Calculated properties

the scandium gallium oxide Sc3GaO6 in P2_1/m, No. 11 was studied in r²SCAN+rVV10, where its shear modulus equals 50 GPa and its Young's modulus equals 130 GPa.
A (310) slab of K2S2O7 in C2/c, No. 15 was studied in r²SCAN (remark: perhaps lowered by a distortion), where its surface energy equals 0.24 J/m2.
Mo2SiSe4S2 in P21/c was studied in r²SCAN, where its formation energy equals -0.73 eV/atom.
the yttrium thorium cobalt silicide Y3Th5Co5Si9 in Amm2, No. 38 was studied in r²SCAN, where its volume equals 20.7 Å³/atom.
the cesium lead indium bromide Cs6Pb5InBr18 in P1, No. 1 was studied in r²SCAN, where its electronic permittivity by r2SCAN equals 3.90.
Within r²SCAN, Nb3Mg2BiPb4O20 in Cm, No. 8 is found to have a volume of 12.7 Å³/atom.
Within r²SCAN, Rb3AlO3 in C2/m is found to have a density of 4.04 g/cm³, an energy above competing phases of -62 meV/atom and a cohesive energy of 4.16 eV/atom.
BaTi15C12S6 in P-31m was studied in r²SCAN, where its volume equals 13.4 Å³/atom.
Within r²SCAN, the titanium iron boride TiFeB6 in Pmn2_1, No. 31 is found to have a shear modulus of 229 GPa and a Young's modulus of 533 GPa.
ZnBeTe2 in I-42d was studied in a search for surface states (r²SCAN+rVV10) (remark: may differ on a face or cut of like energy), where its computed part of the gap that surface states fill equals 0.15 eV, its computed reach of filled surface states into the gap equals 0.00 eV and its computed reach of empty surface states into the gap equals 0.15 eV.
Ra2Ba2O7 in Pmma, No. 51 was studied in r²SCAN+rVV10, where its shear modulus equals 33 GPa and its Young's modulus equals 84 GPa.
Within r²SCAN, Ni3Pd in I4/mmm is found to have a largest atomic moment of 0.88 μB, a magnetisation of 0.67 T, a size of the spin polarisation at Fermi level of 78 % and a lead of parallel spins over the best other order of 85 meV per magnetic atom. Measurements on Ni0.75Pd0.25 (alloy, Fm-3m) find a saturation moment per atom of 0.59 μB.
Within r²SCAN, Sc2CSe in Fd-3m, No. 227 is found to have a formation energy of -1.35 eV/atom.
the silver niobium selenide Ag3NbSe4 in P-43m, No. 215 was studied in HSE06, where its computed band gap equals 2.18 eV.
Mo17Ti2HfFeNiS39 in P1, No. 1 was studied in r²SCAN (remark: the magnetic order is undecided), where its magnetic moment equals 0.08 μB/atom.
Within r²SCAN, the lithium indium fluoride LiInF4 in Pbcn, No. 60 is found to have a shear modulus of 37 GPa and a Young's modulus of 96 GPa.
YTlTeSe in R3m, No. 160 was studied in r²SCAN, where its formation energy equals -1.43 eV/atom.
Within r²SCAN+rVV10, SnWO4 in Pnna is found to have a density of 7.49 g/cm³, an energy above competing phases of 4 meV/atom and a cohesive energy of 5.94 eV/atom.
Within r²SCAN+rVV10, the mercury cadmium palladium telluride HgCdPd4Te12 in P-1, No. 2 is found to have a volume of 25.9 Å³/atom.
Within r²SCAN+U, the calcium nickel manganese oxide CaNiMnO4 in Pmc2_1, No. 26 is found to have a shear modulus of 101 GPa and a Young's modulus of 255 GPa.
A neutral O vacancy (V(O)) in Ta4Ir4Sr4Ba3KO24 in P-42m, No. 111 was studied in r²SCAN, where its change of the net moment by a vacancy equals 1.12 μB.
A H interstitial defect (H(i)) in thallium calcium selenide Tl2CaSe2 in P-3m1, No. 164 was studied in r²SCAN+rVV10, against HSE06's band edges, where its defect's deepest level, from the nearer band edge equals 0.17 eV, its defect's donor level, below the conduction-band bottom equals 0.95 eV, its defect's acceptor level, above the valence-band top equals 0.17 eV and its formation energy of interstitial H⁺ at the valence-band top equals 1.63 eV.
the iridium mercury arsenide Ir2HgAs2 in I4/mmm, No. 139 was studied in r²SCAN, where its volume equals 24.3 Å³/atom.
Within r²SCAN, a (010) slab of Th-Ir-In compound Th2Ir2In in Cmmm, No. 65 (remark: on the Th side of (010), nearest to Ir and Th) is found to have an energy of CH4's fragments side by side in r2SCAN of 0.06 eV.